Within r²SCAN, Li2NiRh5B2 (P4/mbm) is found to have an atomic volume of 12.0 Å³/atom.

A (001) slab of Cs2FeVSe4 (P4222) was studied in r2SCAN+rVV10, where its γ_surf equals 0.39 J m⁻².

NbCrP3 (Cm) was studied in r2SCAN+rVV10, where its magnetization M equals 0.00 μB/atom.

Within AFQMC on cohesion (with the RPA's size correction), Al2SiTe (I-42d) is found to have an atomisation energy per atom calculated with AFQMC of 3.79 eV per atom and a ratio of the correlation contribution to the total cohesive energy of 39 %.

Within PBEsol+DMFT at 300 K with J = 0.44 eV and a fixed double counting, ScCoPdIn (P4/nmm) (j: 0.44, double counting: fixed, bands: pbesol, kelvin: 300) is found to have a magnetic-ion contribution to the states at the poorer edge of the DMFT gap (0 if there is no gap or a wide band sets it) of 0.00 %.

Within r²SCAN, HfTaN3 (Pnma) is found to have a modulus of rigidity (G) of 149.2 GPa and a Young's modulus E of 381 GPa.

bismuth zinc titanate (Bi2ZnTiO6) (P2) was studied in r2SCAN+D4, where its atomic volume equals 18.9 Å³/atom.

Within r2SCAN+U+rVV10, BiNi3O6 (Pnma) is found to have a ρ_calc of 7.65 g/cc, an E_hull (compound itself excluded from the hull) of 77 meV/atom and a DOS at EF of 0.19 per eV per atom.

Within r2SCAN+U, Na8ZnMn2O3F8 (Cm) is found to have a calculated energy gap of 1.34 eV.

Ti2NbO5 (P-1) was studied in r2SCAN+U, where its largest site-resolved magnetic moment equals 0.60 μB, its μ_0M_s equals 0.00 T and its energy advantage of parallel spin alignment over the best alternative arrangement equals -6 meV per magnetic atom.

Within r²SCAN, a (10-10) slab of hexagonal iron germanide (P6/mmm) is found to have an E_vac − EF of 4.55 eV.

Within r²SCAN, Fe3AlN4 (P-43m) is found to have a largest site-resolved magnetic moment of 3.35 μB, a μ_0M_s of 0.00 T and an energy advantage of parallel spin alignment over the best alternative arrangement of -626 meV per magnetic atom.

Within r²SCAN, GaMoO2 (P2/m) is found to have a calculated Eg (direct) of 0.61 eV.

Within r²SCAN, Al12W5O33 (R-3) is found to have a magnetization M of 0.00 μB/atom.

Within r²SCAN, Cu5Si3 (Cmcm) is found to have a ΔHf of 0.09 eV per atom.

Co3Al2B2 (Cmmm) was studied in r2SCAN with spin-orbit coupling, self-consistent, where its self-consistent r2SCAN magnetocrystalline anisotropy constant K equals 0.16 MJ/m³ and its MAE per magnetic atom (r2SCAN, self-consistent) equals 0.023 meV.

Within r²SCAN, Cu4O3 (I-43d) is found to have an atomic volume of 12.6 Å³/atom. When Cu4O3 (I41/amd) is measured, the volume is 12.09 Å³/atom (diffraction).

Ta4Mn (R-3m) was studied in r²SCAN, where its atomic volume equals 16.5 Å³/atom.

SmAlSF4 (P-1) was studied in r2SCAN+rVV10 (remark: 4f moments left out), where its magnetization M equals 0.00 μB/atom.

Within r2SCAN+U+rVV10, Zn2MnSnO6 (C2) is found to have a ΔHf of -1.80 eV per atom.

Within r²SCAN, MgZn2GaN3 (R3m) is found to have a ΔHf of -0.37 eV per atom.

V3CS2 (R-3m) was studied in r²SCAN, where its magnetization M equals 0.00 μB/atom.

SnIrTeSe6 (P-1) was studied in r2SCAN+rVV10, where its magnetization M equals 0.00 μB/atom.

Within UppASD on a fit to orders in HSE06, ferric oxide (Fe2O3) (Pmma) (couplings: orders-hse06, transition: Néel, kelvin: 300) is found to have a maximum spin-wave frequency at 300 K of 36.1 THz, a spectral width of the highest-frequency magnon peak at 300 K of 2.1 THz and a Néel point adopted for the spin-dynamics calculation of 1113 K.